According to r2SCAN+rVV10, a Pt substitutional on Ag (Pt_Ag) in rock-salt AgCl (1/16 substitution) (remark: doubtful) has a calculated maximum gap around the Fermi energy of 0.238 eV. In experiments on undoped AgCl (Fm-3m), the band gap is 3.0 eV. According to HSE06, a neutral P antisite on the In site (P_In) (next to 4 As) in orthorhombic Ga5In2P2As5 in Imm2 (28 atoms per supercell, pure elements as reference) (remark: doubtful: it includes the strain energy of another functional's geometry) has a defect formation enthalpy ΔHf of 2.4 eV. At the r2SCAN level, trigonal Cu2Ni3Co in P-3m1 shows a lowest Γ-point phonon frequency excluding acoustic modes (imaginary reported as negative) of 109.1 1/cm. At the r2SCAN level, the (100) facet of tetragonal BaHAt in P4/nmm (11.8-Å-thick slab) shows an E_vac − E_VBM of 4.8 eV. At the SOGGA level, Zr substituting for Nb in ScGeNbO6 in P42nm (1 in 4) shows a calculated maximum gap around the Fermi energy of 2.138 eV and a calculated electronic gap between occupied and empty levels of 0.000 eV. According to LDA, L12 InNi3 has a D(E) averaged from about 0.4 eV below to about 0.4 eV above EF of 1.354 states/eV per atom. At the HSE06 level, monoclinic BiNiLaBaO6 in Cm shows a calculated maximum gap around the Fermi energy of 0.367 eV and a calculated electronic gap between occupied and empty levels of 0.367 eV. According to MACE-MPA-0 (machine-learned potential), Ru substituting for Co in RhCoAl2 in Fm-3m (1 in 8) has a ΔE_sub of -0.4 eV. At the r2SCAN+rVV10 level, monoclinic NiPdY4 in C2/c shows a mean atomic volume of 25 Å^3/atom. According to PBEsol, γ-CuTi has an a-axis length of 3.078 angstrom and a cell parameter along the c axis of 5.836 angstrom. As measured, CuTi (P4/nmm) has a = 3.108 Å (B11). At the LDA level, the (11-20) facet of rhombohedral AgLaSeTe in R-3m (4.7-Å-thick slab) shows an EA of 3.7 eV. At the BEEF-vdW level, a Nb substitutional on Pb (Nb_Pb) in β-PbO2 in P42/mnm (1/8 substitution) shows a ΔE_sub of -6.5 eV. According to HSE06, the (110) facet of triclinic SrPS4 in P-1 (10.8-Å-thick slab) has an EA of 3.3 eV. At the MACE-MPA-0+D3(BJ) (machine-learned potential) level, rhombohedral IrSc6O12 in R-3 shows a Hill-averaged shear modulus GH of 65.51 GPa, a VRH-averaged elastic modulus E of 173.1 GPa, a stiffness matrix element C11 of 235.3 GPa, a stiffness matrix element C12 of 126.3 GPa, a stiffness matrix element C13 of 111.9 GPa and a stiffness matrix element C33 of 282.2 GPa. At the optB88-vdW level, α-RuI3 in R-3 shows a ΔEf of -0.4 eV per atom. Experimentally, RuI3 (phase not stated) has a formation enthalpy of -65.7 kJ/mol (298 K). At the PBEsol level, the (11-20) facet of rhombohedral Cu5AgCo in R3m (6.5-Å-thick slab) (remark: doubtful) shows a D(E) averaged from about 0.2 eV below to about 0.2 eV above EF of 0.552 states/eV per atom.